Simulation summary

PBEsol predicts that Ge₂Si (Imm2, #44) has a theoretical band gap of 0.44 eV.
In experiments on InN (P63mc), the band gap is 0.7 eV (300 K, direct). HSE06 predicts that wurtzite InN (P63mc) has a theoretical smallest direct gap of 0.595 eV.
r²SCAN predicts that Sn₃SSe₅ (P3m1, #156) has a hole mass (harmonic mean over directions) of 0.657 m_e.
Measurements on CdSnAs2 (chalcopyrite, I-42d) find a density of 5.72 g/cm³. PBE+D3(BJ) predicts that cadmium tin arsenide (R3m, #160) has a density of 5.586 g/cm³, a mean distance to the nearest neighbour of 2.608 Å, a lattice constant a of 4.333 Å, a lattice constant c of 20.89 Å and a mean distance from the Cd site to its 3 nearest neighbours of 2.569 Å.
PBEsol gives Co₂Pd₃Si₁₀ (I4/mmm, #139) a density of states within about 0.4 eV of the Fermi level of 0.245 states/eV per atom.
When CsMnF3 (Pm-3m) is measured, the ordered moment is 4.77 μB (for Mn, 10 K, neutron powder diffraction). PBE+U gives cubic perovskite cesium manganese fluoride a largest spin moment on one atom of 4.695 μB.
LDA gives HfW₃S₄O₄ (Cmmm, #65) a density of states within about 0.4 eV of the Fermi level of 0.411 states/eV per atom.
LDA gives CuAl (R-3m, #166) a density of states within about 0.2 eV of the Fermi level of 0.311 states/eV per atom.
PBEsol gives CoRh (C2/m, #12) a net magnetic moment of 1.04 μB per atom.
PBE predicts that YSc₃O₆ (R3, #146) ((11-20)-plane biaxial strain: +4.5%, cell clamped out of plane) has a mean in-plane stress, positive in tension of 12.84 GPa.
Experiment gives AlAs (zinc blende, F-43m) a highest zone-centre phonon of 363 cm⁻¹ (Raman). PBEsol predicts that wurtzite aluminum arsenide (P6₃mc, #186) (remark: without LO-TO splitting) has a highest zone-center phonon frequency of 357 cm⁻¹.
SevenNet-0 (machine-learned potential) gives LaLuSc₂O₆ (P4/mmm, #123) a lowest optical phonon at the zone centre (negative if imaginary) of -211.2 cm⁻¹.